L11 NiCu
functional: PBEsol
cell volume per atom: 11 Å3/atom

Cd2PCl (space group P3m1)
functional: MACE-MPA-0+D3(BJ) (machine-learned potential)
cell volume per atom: 27 Å3/atom

MgZn3O4 (space group Amm2)
functional: r²SCAN
cell volume per atom: 12 Å3/atom

alpha-copper indium selenide
functional: PET-MAD-S 1.6+D3(BJ) (machine-learned potential)
cell volume per atom: 24 Å3/atom
measured: volume = 24.24 Å³/atom (diffraction)

tetragonal PdPb₂ (space group No. 140)
functional: LDA
cell volume per atom: 23 Å3/atom
measured: volume = 22.95 Å³/atom (diffraction)

trigonal TiCuAl₃ (space group No. 156)
functional: PET-OMat-S (machine-learned potential)
cell volume per atom: 17 Å3/atom

monoclinic Al₄PSbAs₂ (space group No. 8)
functional: GFN1-xTB (tight binding)
cell volume per atom: 22 Å3/atom

orthorhombic Mo₃Al (space group No. 71)
functional: PBEsol
cell volume per atom: 15 Å3/atom

rhombohedral SrPb₂Al₃Ge₃H₃ (space group No. 146)
functional: r²SCAN
cell volume per atom: 20 Å3/atom

MgO (magnesium monoxide)
functional: PET-OMAD-S (machine-learned potential)
cell volume per atom: 9 Å3/atom
measured: volume = 9.34 Å³/atom (296 K, diffraction)

trigonal ordered Ga₀.₅Al₀.₅P (space group No. 156)
functional: PET-OMat-S (machine-learned potential)
cell volume per atom: 21 Å3/atom

orthorhombic ZrMo₂N₃ (space group No. 36)
functional: MACE-MPA-0 (machine-learned potential)
cell volume per atom: 11 Å3/atom

monoclinic ordered Ga₀.₅Al₀.₅N (space group No. 8)
functional: PBE
cell volume per atom: 11 Å3/atom

trigonal MgSiN₂ (magnesium silicon nitride) (space group No. 156)
functional: PET-OMat-S+D3(BJ) (machine-learned potential)
cell volume per atom: 11 Å3/atom

triclinic Hf₂SnSiO₈ (space group No. 2)
functional: PBEsol
cell volume per atom: 10 Å3/atom

BaSrTiPbO6 (space group Pmm2)
functional: SevenNet-0 (machine-learned potential)
cell volume per atom: 15 Å3/atom

TlBiSeTe (space group R3m)
functional: PBEsol
cell volume per atom: 31 Å3/atom

monoclinic AgP₂VSe₆ (space group No. 5)
functional: rev-vdW-DF2
cell volume per atom: 23 Å3/atom
measured: volume = 23.35 Å³/atom (diffraction)

rhombohedral LiBiO₃ (lithium bismuthate) (space group No. 167)
functional: PET-MAD-S 1.6 (machine-learned potential)
cell volume per atom: 12 Å3/atom

trigonal YLuO₃ (space group No. 156)
functional: MACE-MPA-0 (machine-learned potential)
cell volume per atom: 13 Å3/atom

monoclinic LiSbSeS (space group No. 6)
functional: r²SCAN
cell volume per atom: 24 Å3/atom

Cd3ZnTe2Se2 (space group Cmm2)
functional: SevenNet-0 (machine-learned potential)
cell volume per atom: 31 Å3/atom

trigonal SiGe₅C₆ (space group No. 157)
functional: GFN1-xTB (tight binding)
cell volume per atom: 12 Å3/atom

CuAl4 (space group I4/m)
functional: MACE-MPA-0 (machine-learned potential)
cell volume per atom: 15 Å3/atom

orthorhombic FeCoB₂ (space group No. 31)
functional: PET-OMat-S (machine-learned potential)
cell volume per atom: 8 Å3/atom

BiScSe2Te (space group R3m)
functional: optB88-vdW
cell volume per atom: 29 Å3/atom

zinc-blende cadmium monosulfide
functional: LAK
cell volume per atom: 27 Å3/atom
measured: volume = 24.81 Å³/atom (diffraction)

orthorhombic ordered Sn₀.₅Ge₀.₅O₂ (space group No. 31)
functional: PET-OMat-S (machine-learned potential)
cell volume per atom: 11 Å3/atom

NaZnAs (space group P4/nmm)
functional: r²SCAN
cell volume per atom: 20 Å3/atom

ThCr2Si2-type barium iron arsenide
functional: CHGNet 0.3.0 (machine-learned potential)
cell volume per atom: 20 Å3/atom
measured: volume = 20.43 Å³/atom (293 K, diffraction)

orthorhombic YScInN₃ (space group No. 44)
functional: PBE
cell volume per atom: 13 Å3/atom

Cu2Ag4GaSn (space group Amm2)
functional: PBEsol
cell volume per atom: 16 Å3/atom